DFT results

Task: estimate the MACE-MPA-0+D3(BJ) (machine-learned potential) result for Al$_4$S$_4$BrClI$_2$ (P1).
Answer: volume 28.7 Å³ per atom

Task: estimate the SevenNet-l3i5 (machine-learned potential) result for AgTl4AlSe8 (P-42m).
Answer: volume 31.3 Å³ per atom

Task: estimate the r²SCAN result for Hg$_3$ZnSe$_2$Te$_2$ (R3m).
Answer: volume 30.7 Å³ per atom

Q: What does PET-MAD-S 1.6 (machine-learned potential) give for Hf$_2$InN (P6$_3$/mmc)?
A: The volume is 16.9 Å³ per atom.

Q: What does SG4 give for NbVNi$_4$ (Cmmm)?
A: The volume is 12.0 Å³ per atom.

Q: What does MACE-MPA-0 (machine-learned potential) give for CaCdSn (P63mc)?
A: The volume is 26.7 Å³ per atom.

Q: What does PBEsol+D3(BJ) give for SrS$_2$ (I4/mcm)?
A: The volume is 22.4 Å³ per atom.

Task: estimate the GGA-PBEsol result for Li$_5$VO$_5$ (C2/m).
Answer: volume 8.7 Å³ per atom

Task: estimate the r²SCAN result for K$_2$Tl$_3$InCl$_6$ (C2).
Answer: volume 32.5 Å³ per atom

Task: estimate the r²SCAN result for InAlO3 (R3m) (-1.2% biaxial strain in the (11-20) plane).
Answer: volume 10.8 Å³ per atom

Q: What does r²SCAN give for Rh$_4$Ni (Immm)?
A: The volume is 13.1 Å³ per atom.

Task: estimate the PET-OMAD-S (machine-learned potential) result for EuGe2-type BaSi$_2$.
Answer: volume 24.6 Å³ per atom
In experiments on it, the volume is 25.20 Å³/atom (diffraction).